[AM05] CsCl-type RuAl: V/N = 13.2 Å³ per atom; vs experiment: volume = 13.39 Å³/atom (diffraction)
[GGA-PBEsol] tetragonal Ni2AuAl in P4/mmm: elastic constant C44 = 127.1 GPa, intraband plasma frequency ω_p (isotropic average) = 2.740 eV, intraband plasma energy for polarisation parallel to the basal plane = 2.475 eV, Drude ħω_p (c-axis component) = 3.203 eV, direction-averaged ρλ = 29.88 10⁻¹⁶ Ω m², basal-plane ρλ = 34.48 10⁻¹⁶ Ω m²
[LDA] cubic Hf2MnPd in Fm-3m: D(E) averaged from about 0.2 eV below to about 0.2 eV above E_F = 0.803 states/eV per atom, mean Fermi velocity ⟨v_F⟩ = 3.749 10⁵ m/s
[r²SCAN+D3(BJ)-ATM] CaTi2O4-type MgAl2O4, under uniaxial strain of +1% in the [001] direction (remark: without LO-TO splitting): highest-frequency Γ mode without LO–TO splitting = 799 cm⁻¹; vs experiment: unstrained MgAl2O4 (cubic spinel, Fd-3m): highest zone-centre phonon = 782 cm⁻¹ (single crystal, Raman spectroscopy)
[LDA] 4H-SnS2: calculated E_g = 1.22 eV; vs experiment: band gap = 2.22 eV (4-layer polytype, optical absorption)
[r²SCAN] trigonal Mn2CoPt9 in P-3m1 (remark: not the ground state): total magnetic moment per atom = 1.02 μ_B/atom
[r²SCAN-L] trigonal TiV2Si2C5 in P3m1: V/N = 11.3 Å³ per atom
[GGA-PBEsol] LiMnSb in P4/nmm (remark: not the ground state; without LO-TO splitting): highest-frequency Γ mode without LO–TO splitting = 322 cm⁻¹
[r²SCAN+D3(BJ)-ATM] trigonal Be3CdZn2Se6 in P3m1: formation energy from the elements = -0.79 eV per atom
[r²SCAN] tetragonal MgCdSn2Sb4 in I-4 (remark: without LO-TO splitting): highest-frequency Γ mode without LO–TO splitting = 256 cm⁻¹
[HSE] tetragonal KAgH3 in I4/mmm: formation energy from the elements = 0.02 eV per atom
[r²SCAN] trigonal HfSi2C3 in P3m1 (remark: without LO-TO splitting): highest-frequency Γ mode without LO–TO splitting = 905 cm⁻¹
[PET-OMat-S (machine-learned potential)] trigonal HgPd2Cu3 in P-3m1: V/N = 14.5 Å³ per atom
[GGA-PBEsol] monoclinic Mg4SnZnO6 in C2/m: speed of sound (shear waves, polycrystal) = 3.057 km s⁻¹, Debye temperature (elastic) = 465.5 K
[BEEF-vdW] In4AlP5 in Imm2: hole eff. mass (directional harmonic avg.) = 0.182 m0
[GGA-PBEsol] monoclinic Hg2Zn2TeS3 in Cm: V/N = 24.1 Å³ per atom
[HSE] triclinic Cu2ZnGeTe2Se2 in P1: V/N = 24.7 Å³ per atom
[PET-OMat-S+D3(BJ) (machine-learned potential)] rhombohedral Sb4Se3 in R-3m, at p = 1 GPa: minimum optical phonon frequency ω_min at the Γ point (imaginary modes negative) = 39.21 cm⁻¹
[HSE] Mo2TiSi3 in Amm2, +0.75% uniaxial strain along [010]: calculated E_g = 0.00 eV
[LDA] Ge7C in Amm2: D(E) averaged from about 0.2 eV below to about 0.2 eV above E_F = 0.096 states/eV per atom
[PET-OMat-S (machine-learned potential)] rhombohedral RhSc2AlS6 in R-3: V/N = 19.1 Å³ per atom
[N12] tetragonal Pd2InAl in P4/mmm (remark: without LO-TO splitting): highest-frequency Γ mode without LO–TO splitting = 266 cm⁻¹
[r²SCAN] NiIr7 in Fm-3m: V/N = 13.9 Å³ per atom
[HSE] tetragonal Lu10CuAu in I4/mmm, under uniaxial strain of +1.2% in the [001] direction: V/N = 28.0 Å³ per atom
[r²SCAN] NaAlS2 in C2: average distance from the S site to its 2 nearest neighbors = 2.258 Å
[optB88-vdW] orthorhombic TiFeO3 in Amm2: total magnetic moment per atom = 0.80 μ_B/atom
[HSE] tetragonal InAl2P2Sb in I-4m2: calculated E_g = 1.65 eV
[HSE] tetragonal CuNi4AlP in P4/mmm: calculated E_g = 0.00 eV
[PET-OMat-S (machine-learned potential)] monoclinic Cs2AuAlH6 in Cm: formation energy from the elements = -0.25 eV per atom
[GGA-PBEsol] orthorhombic Hf2VN3 in Immm: minimum optical phonon frequency ω_min at the Γ point (imaginary modes negative) = 109.9 cm⁻¹
[GGA-PBEsol] tetragonal YPd2Si2 in I4/mmm (remark: without LO-TO splitting): highest-frequency Γ mode without LO–TO splitting = 452 cm⁻¹
[GGA-PBEsol] orthorhombic Ni2PdS4 in Cmmm: D(E) averaged from about 0.2 eV below to about 0.2 eV above E_F = 0.559 states/eV per atom